First-principles data

| Compound | Symmetry | Case | Theory | Remark | Result | expt. |
|---|---|---|---|---|---|---|
| ordered YSi1.25Ge0.75 | C2 | - | DFT-PBEsol | - | DOS within ~0.4 eV of E_F 0.376 states/eV per atom | - |
| SiC2N4 | Pn-3m | biaxially strained by +2% in the (001) plane | DSH | doubtful: the step to a band edge, which was taken from another method's bands, may not hold here | calculated direct band gap 7.482 eV | - |
| RbLiMoO4 | P63 | - | AM05 | - | formation energy per atom -2.2 eV/atom | - |
| Ba4O2TeSe | Amm2 | on the lattice of Sr4O2TeSe | DFT-r2SCAN | - | strong optical absorption onset E_onset at 10 μm⁻¹ 3.513 eV; reflectance R at λ = 589 nm 17.03 %; optical constant n at 589 nm 2.399; extinction coefficient at 589 nm 0.116; optical constant n at 193 nm 2.020; extinction coefficient at 193 nm 1.377 | - |
| Ta2B | I4/mcm | +1.5% uniaxial strain parallel to [100] | r²SCAN-L | - | DOS within ~0.2 eV of E_F 0.462 states/eV per atom | - |
| Fe3NiO6 | Cmmm | -3% uniaxial strain parallel to [001] | DFT-PBEsol | - | magnetization M 0.3 μ_B/atom | - |
| C7H5Br2NO2 | P-1 | - | r²SCAN+D3(BJ) | - | atomic volume 12 Å^3/atom | volume = 12.35 Å³/atom (293 K, diffraction) |
| WSe3O12 | C2 | +1% uniaxial strain parallel to [001] | DFT-HSE06 | - | calculated VBM–CBM gap 1.6 eV | - |
| V4O9 | Pnma | +0.5% uniaxial strain parallel to [010] | DFT-PBEsol | - | DOS within ~0.4 eV of E_F 0.321 states/eV per atom; spin polarisation near the Fermi level 51.17 %; largest local spin magnetic moment μ_spin 0.769 μB; strain energy E_s 0.219 meV per atom; applied uniaxial stress (σ > 0 for tension) 1.284 GPa | - |
| ZnCoSe2 | P-4m2 | - | r²SCAN+rVV10 | - | largest local spin magnetic moment μ_spin 2.267 μB | - |
| FeMg2PN4 | Fmm2 | - | DFT-HSE06 | - | largest local spin magnetic moment μ_spin 3.879 μB | - |
| Ni4Au5 | C2/m | in the ferromagnetic phase | DFT-PBEsol | doubtful | spin polarisation near the Fermi level -29.76 % | - |
| Pb5Au2 | R-3m | 1.5 GPa | PET-OMAD-S (machine-learned potential) | - | atomic volume 28 Å^3/atom | - |
| LiMgPdSn-type CoFeCrGe | - | - | DFT (LDA) | - | Poisson's ratio ν_H in the Hill approximation 0.387 | - |
| PtHf3S6Se2 | C2/m | - | r²SCAN+rVV10 | - | formation energy per atom -1.4 eV/atom | - |
| Ni3Mn | P6_3/mmc | - | DFT-r2SCAN | doubtful | atomic volume 11 Å^3/atom | Ni3Mn (Pm-3m): volume = 11.60 Å³/atom (diffraction) |
| PdFeBaP2 | F222 | - | DFT-PBEsol | - | formation energy per atom -0.8 eV/atom | - |
| SnAlMn | P4/nmm | - | DFT-r2SCAN | - | magnetization M 0.8 μ_B/atom | - |
| TiSn2 | Fddd | - | DFT-r2SCAN | - | θ_D^el 270.3 K | - |
| Cu3AsSe4 | Amm2 | - | PBEsol+D3(BJ) | doubtful: it includes the strain energy of another functional's geometry | ΔE relative to the I-42m configuration 46.82 meV per atom | - |
| MnCaO3 | Cmcm | - | DFT-PBEsol | doubtful | hole conductivity effective mass (directional harmonic mean) 3.259 m₀ | - |
| GaYSe3 | Pnma | - | MACE-MPA-0+D3(BJ) (machine-learned potential) | - | lowest zone-centre optic mode frequency (negative when imaginary) -45.78 1/cm | - |
| VWTe4 | Cm | - | r²SCAN-L | - | DOS within ~0.2 eV of E_F 0.447 states/eV per atom | - |
| RuZrNbN2 | R3m | - | DFT-PBEsol | - | atomic volume 12 Å^3/atom | - |